tetragonal Na2GaAlO4 [No. 82] by HSE06 -> calculated smallest direct gap 5.417 eV
orthorhombic ZrSSe [No. 62] by GW (G0W0 from r2SCAN) -> calculated smallest direct gap 1.504 eV
monoclinic YSc2AlN4 [No. 6] by rMS-RPBEl -> calculated smallest direct gap 2.262 eV
monoclinic HgZnCdSe3 [No. 9], +1% [010] uniaxial strain by HSE06 -> calculated smallest direct gap 1.064 eV, energy relative to the unstrained cell 0.469 meV/atom, uniaxial stress, positive in tension 0.559 GPa
rhombohedral InS [No. 166], -3% (0001) biaxial strain by TASK -> calculated smallest direct gap 2.454 eV [experiment: unstrained InS (orthorhombic, Pnnm): smallest direct gap = 2.58 eV (single crystal, 10 K, optical absorption)]
Rb4HgP2 [R-3m] by HSE06 -> calculated smallest direct gap 1.484 eV
rhombohedral GaS [No. 166], -1% [0001] uniaxial strain by TPSSh -> calculated smallest direct gap 2.369 eV [experiment: GaS (3-layer polytype, R-3m): band gap = 2.55 eV (film, room-temperature photoluminescence)]
triclinic PdSe2Br6 [No. 2], external pressure of 4 GPa by GW (G0W0 from r2SCAN) -> calculated smallest direct gap 1.810 eV
rhombohedral HgIn4As4Te [No. 160] by HISS -> calculated smallest direct gap 0.400 eV, hole mass (harmonic mean over directions) 0.108 m_e
rock-salt InN, -0.8% (110) biaxial strain by r2SCAN -> calculated smallest direct gap 1.298 eV [experiment: unstrained InN (P63mc): band gap = 0.7 eV (photoluminescence)]
monoclinic GaVO4 [No. 12] by GW (G0W0 from HSE06) -> calculated smallest direct gap 4.510 eV
tetragonal Cs2KRbCa4Sb4 [No. 107], uniaxial [100] strain of -1.5%, laterally clamped by HSE06 -> calculated smallest direct gap 2.241 eV
trigonal Be3Hg2ZnS6 [No. 156], -1.2% (0001) biaxial strain by sX-LDA -> calculated smallest direct gap 0.808 eV, energy relative to the unstrained cell 2.723 meV/atom, mean in-plane stress, positive in tension -1.696 GPa
Sr2CaSb2 [Cmc21] by mBEEF -> calculated smallest direct gap 1.814 eV
monoclinic Hf2PtSe3STe2 [No. 8], +1% (001) biaxial strain by M05 -> calculated smallest direct gap 1.819 eV
InAl5Sb6 [C222] by LDA -> calculated smallest direct gap 1.161 eV
tetragonal Cd2SnSiP4 [No. 82], +2.4% biaxial strain in (110), no Poisson relaxation by HSE06 -> calculated smallest direct gap 1.655 eV
ZB GaAs, sheared by +4.5% between the [001] and [110] axes by N12-SX -> calculated smallest direct gap 1.178 eV, energy relative to the unstrained cell 8.978 meV/atom, shear stress 2.785 GPa [experiment: unstrained GaAs (F-43m): band gap = 1.42 eV (300 K, bulk)]
α-V2O5, uniaxial [010] strain of +4.5%, laterally clamped by GW (G0W0 from r2SCAN) -> calculated smallest direct gap 3.815 eV [experiment: unstrained V2O5 (Pmmn): smallest direct gap = 2.3 eV (powder, diffuse reflectance)]
cubic Cs2RbAsF6 [No. 225], +0.8% [110] uniaxial strain by HSE06 -> calculated smallest direct gap 5.836 eV, energy relative to the unstrained cell 0.099 meV/atom, uniaxial stress, positive in tension 0.184 GPa
trigonal CdMg2O3 [No. 164] by WC -> calculated smallest direct gap 2.174 eV
CsRbAu2Te2Se4 [C2], +0.5% uniaxial strain along [100] by HISS -> calculated smallest direct gap 2.301 eV
In3GaAlAs5 [R3m], on the lattice of In3GaAlP5 by HSE06 -> calculated smallest direct gap 1.042 eV
cubic NaCaP [No. 216] by PBEsol -> calculated smallest direct gap 1.943 eV
tetragonal MgCdSn2Sb4 [No. 82] by rSCAN -> calculated smallest direct gap 0.294 eV
Ag4TiTe4 [I-42m] by r2SCAN -> calculated smallest direct gap 1.319 eV
monoclinic Ag2CdSnSTe3 [No. 8], uniaxial [010] strain of -3%, laterally clamped by r2SCAN -> calculated smallest direct gap 0.311 eV
Cd2SSe [P-4m2], +4.5% biaxial strain in the (110) plane, other dimensions held by B3LYP -> calculated smallest direct gap 1.572 eV
rhombohedral LiInTe2 [No. 166], lattice fixed to that of LiLuTe2 by HSE06 -> calculated smallest direct gap 0.592 eV [experiment: unstrained LiInTe2 (chalcopyrite, I-42d): band gap = 1.46 eV]
GaAlB2N4 [Cm], -2.4% biaxial strain in the (100) plane by TPSSh -> calculated smallest direct gap 4.848 eV
trigonal Be2Zn4S5Se [No. 156] by evGW0@r2SCAN -> calculated smallest direct gap 3.586 eV
monoclinic Si3GeC6 [No. 8], +0.75% (100) biaxial strain by rev-vdW-DF2 -> calculated smallest direct gap 1.362 eV